PBE+D3(BJ) predicts that a free-standing 2D crystal of ordered W0.5Mo0.5SSe [Cm, no. 8] (2-layer-thick film) has a calculated E_g of 1.22 eV. When W0.5Mo0.5SSe (alloy, P63/mmc) is measured, the optical gap is 1.74 eV (nanostructure, UV-Vis absorbance).
PW91 predicts that the (110) surface of Ti2CN [P4/mmm] (4.3 Å film) has a calculated E_g of 0.00 eV.
WC predicts that the (11-20) surface of InAlO3 [R3m] (9.7 Å film) has a calculated E_g of 1.34 eV.
DFT (PBE) predicts that the (11-20) surface of MoOs [P-6m2] (5.5 Å film) has a calculated E_g of 0.00 eV. Measurements on bulk MoOs (phase not stated) find a band gap of 0 eV (a metal, no gap).
HSE06 hybrid DFT gives the (110) surface plane of zinc blende cadmium oxide (3.6 Å thick film) a calculated E_g of 2.23 eV. Experimentally, bulk CdO (phase not stated) has a band gap of 0.84 eV (low-temperature data where available).
DFT (PBEsol) predicts that a (001) film of LiF (about 10 Å thick) has a calculated E_g of 6.95 eV.
r2SCAN meta-GGA predicts that the (100) surface plane of orthorhombic ruthenium diboride (14.2 Å thick film) has a calculated E_g of 0.00 eV. Measurements on bulk RuB2 (orthorhombic layered, puckered boron honeycomb, Pmmn) find a band gap of 0 eV (metallic, no gap).
HSE06@PBE predicts that the (010) surface plane of ordered Sn0.5Ge0.5Se0.25Te0.75 [Cm, no. 8] (8.6 Å thick film) has a calculated E_g of 1.03 eV.
r²SCAN+D3(BJ)-ATM gives the (100) surface plane of O5 Ti4 [I4/m, no. 87] (6.6 Å thick film) a calculated E_g of 0.00 eV.
optB88-vdW predicts that BN [Fmm2] has a calculated E_g of 3.42 eV. Experiment gives BN (hexagonal, P63/mmc) a band gap of 6.0 eV (direct).
DFT (PBEsol) gives Mg4SnSiO8 [F-43m] a calculated E_g of 3.12 eV.
PBE0@PBE gives a sheet of GaSe a calculated E_g of 3.26 eV.